β-silicon nitride by HSE -> calculated widest gap near the Fermi level 5.799 eV, calculated gap between filled and empty levels 5.799 eV [observed: Si3N4 (amorphous): band gap = 5.0 eV (approximate value)]
monoclinic ordered Ga0.5Al0.5N (space group Cm) by HSE06@PBE -> calculated widest gap near the Fermi level 4.249 eV, calculated gap between filled and empty levels 4.249 eV
InGa2Al3N6 (space group Cm), Ge substituting for Al (site 3 of 3), 16.7% Ge by GGA-PBE -> calculated widest gap near the Fermi level 1.668 eV, calculated gap between filled and empty levels 0.000 eV
monoclinic yttrium scandium tantalum oxide YScTa2O8 (space group P2) by HSE -> calculated widest gap near the Fermi level 5.816 eV, calculated gap between filled and empty levels 5.816 eV
rhombohedral Al5PAs3Sb (space group R3m) by B3LYP -> calculated widest gap near the Fermi level 1.738 eV, calculated gap between filled and empty levels 1.738 eV
monoclinic potassium sodium gallium arsenide K2NaGaAs2 (space group C2/c) by HSEsol -> calculated widest gap near the Fermi level 1.552 eV, calculated gap between filled and empty levels 1.552 eV
triclinic GaInSeTe (space group P1) by r2SCAN+rVV10 -> calculated widest gap near the Fermi level 0.608 eV, calculated gap between filled and empty levels 0.608 eV
body-centered tetragonal zinc oxide, neutral vacancy on the oxygen sublattice, 32-atom simulation cell, +3% equibiaxial strain parallel to (001) by HSE06+D4 -> calculated widest gap near the Fermi level 2.580 eV, calculated gap between filled and empty levels 2.580 eV [observed: undoped ZnO (phase not stated): band gap = 3.2 eV (probably optical gap)]
trigonal gallium aluminum nitride GaAl2N3 (space group P3m1), neutral aluminum-on-gallium antisite (site 1 of 2), 48 atoms/cell by HSE06@PBE -> calculated widest gap near the Fermi level 4.625 eV, calculated gap between filled and empty levels 4.625 eV [observed: GaAl2N3 (alloy, P63mc): band gap = 4.87 eV (film, optical transmittance and reflectance)]
orthorhombic Bi2GeO5 (space group Cmc2_1), neutral vacancy on the oxygen sublattice (1-fold site), 32 atoms/cell by HSE -> calculated widest gap near the Fermi level 3.403 eV, calculated gap between filled and empty levels 3.403 eV [observed: Bi2GeO5 (orthorhombic, Cmc21): optical gap = 3.35 eV (powder, nanostructure, from absorption edge near 370 nm, nanosheet microflowers, UV-vis diffuse reflectance)]
cubic silica (space group P2_13), neutral vacancy on the oxygen sublattice (site 2 of 2), 24 atoms/cell by r²SCAN -> calculated widest gap near the Fermi level 6.174 eV, calculated gap between filled and empty levels 6.174 eV [observed: undoped SiO2 (α-quartz, P3121): band gap = 8.9 eV]
trigonal MoWS3Te (space group P3m1) by GGA-PBE -> calculated widest gap near the Fermi level 0.490 eV, calculated gap between filled and empty levels 0.490 eV
w-boron nitride (space group P6_3mc), germanium-for-boron substitution, 1 of 18 replaced by GFN1-xTB (tight binding) (remark: doubtful) -> calculated widest gap near the Fermi level 4.867 eV [observed: undoped BN (hexagonal (hBN), P63/mmc): optical gap = 5.9 eV (electron energy loss spectroscopy)]
HfO2 (space group Pca21), neutral O vacancy (3-fold site), 24-atom cell by r²SCAN -> calculated widest gap near the Fermi level 2.839 eV, calculated gap between filled and empty levels 1.555 eV [observed: undoped HfO2 (P21/c): band gap = 5.9 eV]
trigonal ordered WS0.5Se1.5 (space group P3m1), bromine-for-selenium substitution (site 3 of 3), dopant: Br, 8.33% by optB88-vdW -> calculated widest gap near the Fermi level 0.356 eV, calculated gap between filled and empty levels 0.000 eV
Sn4S7Se (space group P1), neutral Se-on-Sn antisite (site 4 of 4), 24-atom cell by r2SCAN+D3(BJ) -> calculated widest gap near the Fermi level 1.148 eV, calculated gap between filled and empty levels 1.148 eV
wurtzite cadmium selenide (space group P6_3mc) by GGA-PBEsol -> calculated widest gap near the Fermi level 0.500 eV, calculated gap between filled and empty levels 0.500 eV [observed: band gap = 1.74 eV (α, 298 K)]
orthorhombic scandium niobate (space group Pmc2_1), neutral vacancy on the scandium sublattice, 24 atoms/cell by optB86b-vdW -> calculated widest gap near the Fermi level 2.463 eV, calculated gap between filled and empty levels 0.000 eV [observed: undoped ScNbO4 (monoclinic wolframite-type, P2/c): band gap = 4.8 eV (powder, UV-vis diffuse reflectance)]
orthorhombic hafnium tin oxide HfSn3O8 (space group Cmmm), neutral hafnium-on-tin antisite (site 2 of 2), 24 atoms/cell by HSEsol -> calculated widest gap near the Fermi level 3.554 eV, calculated gap between filled and empty levels 3.554 eV
orthorhombic ordered Mg0.75Zn0.25O (space group Cmmm), neutral vacancy on the oxygen sublattice (next to 4 Mg and 2 Zn), 32 atoms/cell by HSE06@PBE -> calculated widest gap near the Fermi level 3.278 eV, calculated gap between filled and empty levels 3.278 eV
MgAl2O4 (space group Imma), neutral O vacancy (next to 3 Al and 1 Mg), 28-atom cell by HSE06@PBE -> calculated widest gap near the Fermi level 3.328 eV, calculated gap between filled and empty levels 3.328 eV
monoclinic aluminum indium gallium phosphide Al2In2GaP5 (space group Pm) by HSE -> calculated widest gap near the Fermi level 2.048 eV, calculated gap between filled and empty levels 2.048 eV
trigonal Mo3WSe2Te6 (space group P3m1) by rVV10 -> calculated widest gap near the Fermi level 0.329 eV, calculated gap between filled and empty levels 0.329 eV
tin disulfide, neutral tin-on-sulfur antisite in a sheet, 36 atoms/cell by HSE (remark: doubtful) -> calculated widest gap near the Fermi level 0.795 eV